First-principles data

rock-salt CoO
functional: r2SCANh
volume: 9 Å³ per atom
measured: volume = 9.68 Å³/atom (diffraction)

2H-MoSe$_{2}$
functional: r2SCANh
bulk modulus: 36 GPa
measured: bulk modulus = 45.7 GPa

eulytine-type Bi$_{4}$Ge$_{3}$O$_{12}$
functional: B3LYP
electronic permittivity: 3.85
measured: electronic permittivity = 4.33 (at room temperature, by infrared reflectivity, on a single crystal)

TbVO4 [I41/amd]
functional: B3LYP
remark: 4f levels left out
theoretical band gap: 4.8 eV

orthorhombic CaSiN$_{2}$
functional: HSEsol
lattice constant a: 5.087 Å
lattice constant b: 10.124 Å
lattice constant c: 14.704 Å
measured: a = 5.123, b = 10.207, c = 14.823 Å (150 K, X-ray diffraction, on the paper's own axes)

monoclinic Na$_{2}$In$_{2}$SiS$_{6}$ [Cc]
functional: MS2
lattice constant a: 12.002 Å
lattice constant b: 7.896 Å
lattice constant c: 12.295 Å
cell angle β: 108.09 degrees

PdCrO2 [R-3m]
functional: rVV10, Reuss's bound, as under hydrostatic pressure
bulk modulus: 157 GPa

tetragonal SrO$_{2}$ [I4/mmm]
functional: MS2
lattice constant a: 3.527 Å
lattice constant c: 6.730 Å
measured: a = 3.54, c = 6.55 Å (C11, CaC2 type)